* CaZn3SeTe3 (R3m), at 2 GPa: GGA-PBEsol cell volume per atom 28.4 Å³ per atom
* Zr4Te3S (Pm): HSE cell volume per atom 22.8 Å³ per atom
* Cu₂CdGeTe₄ (I4̄2m), [001] axis strained uniaxially by -0.8%: HSE cell volume per atom 28.8 Å³ per atom
* SrMg₂AuGa (I4mm): GGA-PBEsol cell volume per atom 23.4 Å³ per atom
* MoP (Cmcm): optB88-vdW cell volume per atom 14.4 Å³ per atom; vs experiment: MoP (P-6m2): volume 14.35 Å³/atom (diffraction)
* Ir₄Ga₃Al (P4/mmm): r2SCAN-L cell volume per atom 14.0 Å³ per atom
* Ba4Au2AsP (P2/m): GGA-PBEsol cell volume per atom 35.3 Å³ per atom
* Mg₃Hg₂Te₅ (R3m), at 2 GPa: DFT-LDA cell volume per atom 31.5 Å³ per atom
* rhombohedral GeTe, (101̄0) biaxial strain, ε = -1.6%: GGA-PBEsol cell volume per atom 26.0 Å³ per atom; vs experiment: unstrained GeTe (Fm-3m): volume 27.16 Å³/atom (diffraction)
* Cu₅Sn (R32): HSE cell volume per atom 13.6 Å³ per atom
* Ga₃N₂As (P3m1): PET-OMAD-S (machine-learned potential) cell volume per atom 14.6 Å³ per atom
* KAgC₂ (P4/mmm), (110) biaxial strain, ε = -2.25%: r2SCAN+D3(BJ)-ATM cell volume per atom 22.5 Å³ per atom
* In₃Al₂P₃As₂ (Imm2), (001) biaxial strain, ε = -2%: GGA-PBEsol cell volume per atom 23.8 Å³ per atom
* Mg₂PtO₄ (Imma): r²SCAN cell volume per atom 11.1 Å³ per atom
* DyIrSi₃ (I4mm), [100] axis strained uniaxially by -1%: r²SCAN (remark: doubtful: the cells may be in different spin or electronic states, so their differences needn't come from the stated change) cell volume per atom 17.0 Å³ per atom
* hexagonal BN: GFN1-xTB (tight binding) cell volume per atom 9.3 Å³ per atom; vs experiment: volume 9.04 Å³/atom (diffraction)
* Mo6AlGe (Pm-3): r2SCAN+SOC cell volume per atom 15.1 Å³ per atom
* BaWAs₃ (C2/m): GGA-PBEsol cell volume per atom 27.9 Å³ per atom
* Lu₂B (Fm3̄m): GGA-PBEsol cell volume per atom 19.4 Å³ per atom
* InGaAlAs₃ (C222₁): HSE cell volume per atom 24.6 Å³ per atom
* ZnLa2N2 (I4/mmm): r2SCAN+D3(BJ) cell volume per atom 17.8 Å³ per atom
* RhB₂ (Pmmn): AM05 cell volume per atom 9.0 Å³ per atom
* Ru₂Ir₂Co (Immm): GGA-PBEsol cell volume per atom 13.1 Å³ per atom
* CoGa₂ (P4/mmm): r²SCAN cell volume per atom 14.6 Å³ per atom